DFT results

When the (10-10) surface plane of Co2Cu (space group P-3m1) (6.4-Å-thick slab) is calculated with MEAM (force field), the specific surface energy is 1.85 J/m^2.
When the (010) surface plane of TiMoAl6 (space group C2/m) (9.5-Å-thick slab) is calculated with rev-vdW-DF2, the calculated energy band gap is 0.00 eV.
When a neutral sulfur-on-selenium antisite defect in a sheet of Mo3Se2S4 (36-site supercell, all Δμ = 0 relative to the elemental phases) is calculated with RPBE (remark: doubtful: it includes the strain energy of another functional's geometry), the defect formation energy is -0.29 eV.
When nitrogen-site silicon in AlBN2 (space group P-4m2) (1 in every 16 substituted) is calculated with DFT-PBEsol, the c lattice constant is 4.253 angstrom, the average distance from the impurity site to the 4 nearest atoms is 2.016 angstrom and the volumetric strain based on volume per atom is 5.666 %.
When Zr2GeSi3N8 (space group Pm) is calculated with DFT-PBE, the calculated energy band gap is 1.98 eV.
We ran r²SCAN+D3(BJ) on a freestanding sheet of GeAsSe (space group Pnna) (2-layer slab) and found that its electron affinity χ is 3.79 eV.
When ZrHfN2 (space group P4/mmm) is calculated with DFT-PBEsol, the ΔH_f is -1.97 eV per atom.
We ran PBE+D3(BJ) on a sheet of NbWTe4 (space group Pmn21) (1 layer) and found that its density of states N(E) averaged over approximately E_F ± 0.2 eV is 0.260 states/eV per atom.
We ran PBE+D3(BJ) on W3MoS7Se (space group P3m1) and found that its lattice constant a is 3.168 angstrom and its c lattice constant is 24.41 angstrom.
When a neutral vacancy on the silicon sublattice in low cristobalite (SiO2) (24-atom supercell, Si-rich conditions) is calculated with DFT (LDA), the defect formation energy is 15.63 eV.
We ran HSE06@PBE on sulfur-site oxygen (site 2 of 2) in 4H-SnS2 (1 in every 16 substituted) and found that its calculated largest gap near E_F is 1.760 eV and its calculated energy gap between occupied and unoccupied states is 1.760 eV. Experimentally, undoped SnS2 (4-layer polytype, P63mc) has a band gap of 2.22 eV (optical absorption).
We ran PET-OMat-S+D3(BJ) (machine-learned potential) on Rb4WSeO6 (space group P3) and found that its second-order elastic constant C44 is 2.90 GPa, its max. Γ phonon freq. (computed cell) is 872.4 1/cm, its VRH Poisson's ratio is 0.386, its longitudinal acoustic velocity (polycrystalline average) is 2.719 km s⁻¹, its transverse sound velocity v_t of the polycrystalline aggregate is 1.172 km s⁻¹ and its Debye temperature Θ_D from the average sound velocity is 137.8 K.
We ran PET-OMAD-S+D3(BJ) (machine-learned potential) on Cd2AsI (space group P3m1) (remark: without LO-TO splitting) and found that its highest-frequency Γ mode without LO–TO splitting is 225 1/cm.
We ran DFT-HSE06 on a neutral Te-on-Hf antisite in a sheet of HfTe2 (36-atom cell) (remark: doubtful: this k-mesh is coarse for a metal) and found that its work function φ is 4.55 eV.
When HfVO4 (space group Pc) is calculated with DFT-r2SCAN, the calculated energy band gap is 0.43 eV.
We ran DFT-PBEsol on the (11-20) surface plane of PbSnSeTe (space group R3m) (6.7-Å-thick slab) and found that its valence band maximum below the vacuum level is 4.55 eV.
We ran DFT-PBEsol on the (001) surface plane of MgC2 (space group I4/mmm) (11.2-Å-thick slab) and found that its specific surface energy is 1.08 J/m^2.
When the (110) surface plane of CaB6 (space group Pm-3m) (11.7-Å-thick slab) is calculated with PET-MAD-S 1.6 (machine-learned potential), the specific surface energy is 3.44 J/m^2.
We ran r²SCAN+D3(BJ)-ATM on oxygen-site chlorine in ThO2 (space group I4/mmm) (1-in-16 doping, with -2% equibiaxial strain parallel to (001)) and found that its total spin moment per cell is 1 μ_B and its maximum spin magnetic moment on a single atom is 0.040 μ_B.
When nitrogen-site oxygen (next to 6 Zr) in Zr2NbN3 (space group P-3m1) (1 in every 12 substituted) is calculated with DFT-PBE, the density of states N(E) averaged over approximately E_F ± 0.4 eV is 0.367 states/eV per atom.
We ran r²SCAN+D3(BJ) on the (111) surface plane of Au (space group Fm-3m) (9.5-Å-thick slab) (remark: doubtful: it includes the strain energy of another functional's geometry) and found that its specific surface energy is 1.25 J/m^2. In the lab, Au (Fm-3m) shows a mean surface energy of 1.4 J/m² (solid-vapor).
We ran RPBE on the (100) surface plane of MnP-type NiGe (10.6-Å-thick slab) and found that its density of states N(E) averaged over approximately E_F ± 0.2 eV is 0.468 states/eV per atom.
When the (11-20) surface plane of Be (space group P6_3/mmc) (3.4-Å-thick slab) is calculated with PET-OMAD-S (machine-learned potential), the specific surface energy is 2.31 J/m^2. Measurements on Be (hcp, P63/mmc) find a mean surface energy of 1 J/m².
When La2AlGaO6 (space group R-3) is calculated with PBE+D3, the calculated energy band gap is 4.42 eV.